Calculated properties

With PET-OMat-S (machine-learned potential), we obtain for θ-CuGa2 (#123) (+4.5% biaxial strain parallel to (001)) a volume per atom of 17 Å³/atom. Measurements on unstrained CuGa2 (P4/mmm) find a volume of 15.59 Å³/atom (diffraction).